DFT results

With Boltzmann equation in r²SCAN, we obtain for HoS2 (P-1, No. 2) (temperature: 300) a mean lattice thermal conductivity at 300 K by the Boltzmann equation in r2SCAN of 3.52 W/(m K), a lattice thermal conductivity in r2SCAN at 300 K in the worst direction of 2.38 W/(m K), a ratio of the lattice thermal conductivity in r2SCAN at 300 K in the best direction to that in the worst of 1.8, a mean width of the phonons, as a share of their frequency, in r2SCAN at 300 K of 2.4 % and a share of the lattice thermal conductivity that is tunnelling between modes at 300 K by the Boltzmann equation in r2SCAN of 2.78 %.
With strained cells' levels (r²SCAN, without spin-orbit coupling), we obtain for ZnAlSbTe (R3m, No. 160) a holes' deformation potential of 2.9 eV.
With hybrid DFT (HSE06), we obtain for KPd2Se3 (P-3m1, No. 164) a calculated band gap of 1.21 eV.
Calculations on monoclinic dysprosia with DFT (r2SCAN) yield a volume of 13.7 Å³/atom. As measured, Dy2O3 (Ia-3) has a volume of 15.01 Å³/atom (diffraction).
With Meep, on r²SCAN, we obtain for NiAs-type platinum monobismuthide (P63/mmc, No. 194) a contrast of the mask's dense lines of 93.1 % and a mask's difference in best focus between two pitches of 11.3 nm.
Calculations on arsenic tritelluride (P21/c, No. 14) (temperature: 300, bands: hse06, carriers: holes, doping: 19) with perturbation theory (r²SCAN) yield an electronic permittivity, as AMSET was given it of 14.0.
Calculations on Ti2AlC MAX phase (P63/mmc) with DFT (r2SCAN) yield a density of 4.04 g/cm³, an energy above competing phases of -13 meV/atom, a cohesive energy of 5.94 eV/atom and a states at Fermi level of 0.31 per eV per atom. Experimentally, it has a density of 4.1 g/cm³ (211 MAX phase).
With strained cells' stresses (r²SCAN), we obtain for NaCu3TiSe4 (P-43m, No. 215) (temperature: 900, bands: hse06, carriers: electrons, doping: 19) a longitudinal modulus, as AMSET was given it of 63 GPa.
With DFT (r2SCAN), we obtain for orthorhombic lithium titanyl phosphate a formation energy of -2.84 eV/atom.
With perturbation theory (r²SCAN), we obtain for Se2S (P2/c, No. 13) (temperature: 600, bands: hse06, carriers: holes, doping: 19) an electronic permittivity, as AMSET was given it of 7.8.
With r²SCAN+rVV10, we obtain for Mg2ZrN2 (P-3m1) a volume of 13.6 Å³/atom.
With DFT (r2SCAN), we obtain for CuAlSi2P4 (I-42m, No. 121) (carriers: holes, per-atom: 0.1) a superconducting temperature with 0.1 holes per atom in r2SCAN of 0.2 K, a superconducting temperature by anisotropic theory with 0.1 holes per atom in r2SCAN of 0.3 K, an electron-phonon coupling λ with 0.1 holes per atom in r2SCAN of 0.34 and a logarithmic mean energy of the phonons that couple with 0.1 holes per atom in r2SCAN of 19.1 meV.